hexagonal BaTiO3 [P63/mmc]
functional: HISS
calculated largest spacing between adjacent energy levels near the Fermi level: 4.025 eV
calculated energy gap between occupied and unoccupied states: 4.025 eV
experimental value: BaTiO3 (P4mm): band gap 3.05 eV (approximate value)

TaNb2 [Cmmm], neutral H interstitial, 24-atom cell
functional: DFT (PBEsol)
electronic DOS in a window of about ±0.4 eV centered on the Fermi energy: 1.243 states/eV per atom

Ti2PtPdGa2 [P-6m2]
functional: PET-MAD-S 1.6 (machine-learned potential)
second-order elastic constant C44: 37.59 GPa
polycrystalline Poisson's ratio ν (Hill average): 0.340

(010)-oriented Ca3Pt4Ga2 surface [C2/m], t_film = 8.5 Å
functional: DFT (r2SCAN)
electronic DOS in a window of about ±0.2 eV centered on the Fermi energy: 0.478 states/eV per atom

Y8Sn5Bi [I-4]
functional: DFT (r2SCAN)
electronic DOS in a window of about ±0.4 eV centered on the Fermi energy: 0.652 states/eV per atom

RbLiCdS2 [I-4m2], Pd substituting for Li, 1 in 5
functional: r²SCAN+rVV10
remark: doubtful: this method may have relaxed the cell to another structure than the given one
maximum site-projected spin moment: 0.504 μ_B

8H-SiC [P63mc], Pd_Si (site 1 of 4), 12.5% Pd substitution
functional: TPSS
remark: doubtful
net spin magnetisation per cell: 0.411 μ_B
maximum site-projected spin moment: 0.120 μ_B

MoRh3Al2 [P4/mmm]
functional: r²SCAN+rVV10
mean atomic volume: 13.5 A^3/atom

SnSi6C [P1], neutral V_C, vs. pure elements, 32 atoms/cell
functional: hybrid DFT (HSE06)
remark: doubtful: it includes the strain energy of another functional's geometry
formation energy E_f: -0.81 eV

Li8IrO6 [R-3], Pb_Li (4-fold site), 12.5% Pb substitution
functional: DFT (r2SCAN)
mean dopant–neighbour distance over the 4 closest atoms: 2.375 Å
lattice volume change on a per-atom basis: 25.33 %

(001)-oriented V5Se2S2 surface [C2/m], t_film = 19.3 Å
functional: DFT (PBEsol)
surface energy σ: 0.87 J m-2

Pb4SnS4Se [C2/m]
functional: HISS
calculated largest spacing between adjacent energy levels near the Fermi level: 0.715 eV
calculated energy gap between occupied and unoccupied states: 0.715 eV

TaCo2Ni [I-4m2]
functional: PBEsol+DMFT
largest lasting magnetic moment of any d shell in the paramagnetic regime: 0.466 μ_B
largest unscreened (instantaneous) d-shell local moment: 1.474 μ_B
quasi-particle mass in units of the bare band mass: 1.687

(010)-oriented Li3NbO4 surface [Pmn21], t_film = 11.2 Å
functional: DFT (r2SCAN)
surface energy σ: 0.51 J m-2

(11-20)-oriented hexagonal Gd2O3 surface [P-3m1], t_film = 5.6 Å
functional: hybrid DFT (HSE06)
net magnetization: 2.80 μB/atom

Hg3Zn3SeTe5 [Pm], Li_Hg (site 2 of 3), 1 out of 6
functional: r²SCAN+D3(BJ)-ATM
energy of substitution: -0.98 eV

(0001)-oriented Y2Pd6B surface [R-3m], t_film = 18.5 Å
functional: DFT (r2SCAN)
electronic DOS in a window of about ±0.2 eV centered on the Fermi energy: 0.455 states/eV per atom

Cs3AgAuI [C2/c]
functional: hybrid DFT (HSE06)
enthalpy of mixing ΔH_mix from the C2/c end members Cs3Au2I and Cs3Ag2I: 1.161 meV/atom

TaWMo2Se8 [P-6m2], Hf_Mo, 1 out of 6
functional: DFT (PBEsol)
electronic DOS in a window of about ±0.4 eV centered on the Fermi energy: 0.349 states/eV per atom

Mg2Cd2Hg4TeSe7 [I4mm]
functional: PET-OMat-S (machine-learned potential)
mean atomic volume: 24.3 A^3/atom

Hf2PdNi9 [P4/mmm], neutral Pd vacancy, 48-atom cell
functional: DFT (PBEsol)
remark: doubtful
net spin magnetisation per cell: 6.125 μ_B

TaMn2Ga [Fm-3m], Nb_Ta, 1 out of 8
functional: SCAN+rVV10
electronic DOS in a window of about ±0.4 eV centered on the Fermi energy: 0.572 states/eV per atom
spin polarisation in the vicinity of the Fermi level: -5.37 %
net spin magnetisation per cell: 42.59 μ_B
maximum site-projected spin moment: 3.229 μ_B

MgFe3C [R-3m], O_C, 1 out of 7
functional: vdW-DF2
electronic DOS in a window of about ±0.4 eV centered on the Fermi energy: 0.965 states/eV per atom
spin polarisation in the vicinity of the Fermi level: -29.68 %
net spin magnetisation per cell: 26.23 μ_B
maximum site-projected spin moment: 1.342 μ_B

3R beta-CuCNS [R3m], Te substituting for N, 1 in 13
functional: DFT (r2SCAN)
energy of substitution: 3.90 eV

PdNi3 [R-3m], (10-10) surface, 3.7 Å film
functional: hybrid DFT (HSE06)
calculated E_gap: 0.00 eV

LiSrBO3 [P21/c]
functional: hybrid DFT (HSE06)
calculated largest spacing between adjacent energy levels near the Fermi level: 6.230 eV
calculated energy gap between occupied and unoccupied states: 6.230 eV
experimental value: LiSrBO3 (P21/c): optical gap 5.81 eV (powder, sol-gel phosphor host, Gd-doped samples studied, diffuse reflectance)

WIrRh, (010)-oriented slab, approximately 9 Å thick, indexed in the unit cell of the ordered structure
functional: WC
electronic DOS in a window of about ±0.2 eV centered on the Fermi energy: 1.122 states/eV per atom

LaTaN2O [Pmc21]
functional: HSEsol
calculated largest spacing between adjacent energy levels near the Fermi level: 2.112 eV
calculated energy gap between occupied and unoccupied states: 2.112 eV
experimental value: LaTaN2O (C2/m): band gap 1.99 eV (powder, diffuse reflectance)

GeBiSbTe4 [Pm]
functional: MS1
remark: doubtful: it includes the strain energy of another functional's geometry
E_f: -0.11 eV/atom

Fe2Co3Ge [P-3m1]
functional: MVS
electronic DOS in a window of about ±0.2 eV centered on the Fermi energy: 0.250 states/eV per atom
spin polarisation in the vicinity of the Fermi level: 11.80 %
maximum site-projected spin moment: 3.087 μ_B

(11-20)-oriented NaTl2CrCl6 surface [P-3m1], t_film = 13.8 Å
functional: hybrid DFT (HSE06)
calculated E_gap: 3.87 eV

ZnO [R3m], (11-20) surface, 4.8 Å film
functional: DFT (r2SCAN)
ionization potential (IP): 6.05 eV
experimental value: ZnO (P63mc): ionisation energy 7.92 eV